Computed values

| Compound | Space group | System | Method | ΔE_f [eV per atom] | measured |
|---|---|---|---|---|---|
| FeNi2Au | No. 139 | - | DFT-r2SCAN | -0.06 | - |
| NiSi9 | No. 63 | - | DFT-r2SCAN | -0.02 | - |
| CuNiFeKrS4 | No. 12 | - | r2SCAN+rVV10 | -0.37 | - |
| HfTc3O8 | No. 8 | - | DFT-r2SCAN | -2.10 | - |
| Fe4CoB3 | No. 140 | - | DFT-r2SCAN | -0.21 | - |
| Co2TiSi | No. 62 | - | DFT-r2SCAN | -0.45 | Co2TiSi (Fm-3m): formation enthalpy -245 kJ/mol (give or take 0.018, at 298 K, by direct synthesis calorimetry) |
| ScAgC | No. 2 | - | DFT-r2SCAN | -0.36 | - |
| Sn2O | No. 14 | - | r2SCAN+rVV10 | -0.90 | - |
| AgBe2InTe4 | No. 82 | - | r2SCAN+rVV10 | -0.37 | - |
| V3O4 | No. 109 | - | DFT-HSE06 | -2.62 | - |
| Sc2SbS5 | No. 44 | - | r2SCAN+rVV10 | -1.44 | - |
| CaMn2Co5 | No. 164 | - | DFT-r2SCAN | -0.09 | - |
| Cu3In2Ga3P2S6 | No. 217 | - | r2SCAN+rVV10 | -0.62 | - |
| Cr2Ru3Al | No. 164 | - | DFT-PBEsol | -0.12 | - |
| CoNbF6 | No. 2 | - | r2SCAN+U | -2.92 | - |
| CaRuInGe2 | No. 131 | - | DFT-r2SCAN | -0.36 | - |
| CuMgV2O6 | No. 1 | - | r2SCAN+U | -2.26 | - |
| MgZrSe3 | No. 194 | - | r2SCAN+rVV10 | -1.30 | - |
| Pd5Ag2Si3 | No. 26 | - | DFT-r2SCAN | -0.46 | - |
| CrFe3B3 | No. 62 | - | DFT-r2SCAN | -0.26 | - |
| Mn6SiB | No. 26 | - | DFT-r2SCAN | -0.16 | - |
| ZrFe2Cu | No. 166 | - | DFT-r2SCAN | -0.04 | - |
| Y2NbS5 | No. 1 | - | r2SCAN+rVV10 | -1.92 | - |
| ordered GaSb0.5As1.5 | No. 160 | spin polarisation off | r2SCAN+rVV10 | -0.24 | - |
| La3Zr5Ta2 | No. 123 | - | DFT-r2SCAN | 0.15 | - |
| Ni4AlPSe4 | P63mc | - | r2SCAN+rVV10 | -0.55 | - |
| Tb6CrBiTe | P-6 | - | DFT-r2SCAN | -0.60 | - |
| Ti3CrC4 | No. 65 | - | DFT-r2SCAN | -0.69 | - |
| ZnRh2O5 | Cc | - | DFT-r2SCAN | -1.02 | - |
| MnZrSe3 | No. 141 | - | r2SCAN+rVV10 | -1.26 | - |
| NaBeSb | No. 129 | - | DFT-r2SCAN | -0.26 | - |
| In2IrO5 | No. 15 | - | DFT-r2SCAN | -1.40 | - |